r2SCAN+D3(BJ)+SOC run on NbPdSi (space group Pnma) finished: calculated energy gap = 0.00 eV
HSE06 hybrid DFT run on hexagonal cadmium telluride, sheared by +3% between the [0001] and [11-20] axes finished: me* = 0.10 m₀; vs experiment: unstrained CdTe (cubic, F-43m): electron mass = 0.096 m_e
PBEsol+DMFT run on tetragonal Fe5Ge3 (space group I4/mcm) finished: largest screened d-shell local moment in the paramagnetic phase = 1.484 Bohr magnetons, instantaneous d-shell moment (maximum over sites) = 2.194 Bohr magnetons, quasiparticle mass enhancement factor m*/mb = 3.363
rSCAN run on cubic BRh3Ta (space group Pm-3m), at the lattice parameters of HfRh3B finished: electronic density of states near the Fermi level (within about 0.2 eV) = 1.328 states/eV per atom
HSE06+D3(BJ) run on VSnTiS6 (space group Cm) finished: maximum local spin moment = 1.113 Bohr magnetons
DFT (PBEsol) run on monoclinic Cr2Fe5Pd3 (space group P2/m), sheared by +2.25% between the [001] and [010] axes (remark: doubtful) finished: magnetization M = 0.87 μ_B/atom
vdW-DF-cx run on CsCl-type YSb (space group Pm-3m) (remark: doubtful) finished: avg. Fermi velocity vF = 3.306 10⁵ m/s
PET-MAD-S 1.6 (machine-learned potential) run on hexagonal zinc selenide (ZnSe) (space group P6_3/mmc) finished: average volume per atom = 19.0 Å^3/atom; vs experiment: ZnSe (F-43m): volume = 22.76 Å³/atom (diffraction)
rVV10 run on triclinic Al2C6Cl10N2S4 (space group P-1), -1% axial strain in the [001] direction (remark: doubtful) finished: me* = 1.79 m₀
DFT (PBEsol) run on tetragonal Ag3Ti2 (space group P4/nmm) finished: average volume per atom = 16.4 Å^3/atom
r2SCAN meta-GGA run on AgYS2 (space group Amm2) finished: mass per unit volume = 4.731 g/cm^3, mean distance to the closest neighbouring atom = 2.585 Å, unit-cell edge length a = 8.234 Å, b-axis lattice constant = 10.77 Å, lattice parameter c = 8.260 Å, average distance from the Y site to its first coordination shell = 2.709 Å
r2SCAN+D3(BJ) run on C9H5N (space group P-1), at 1.5 GPa finished: calculated Eg (direct) = 3.069 eV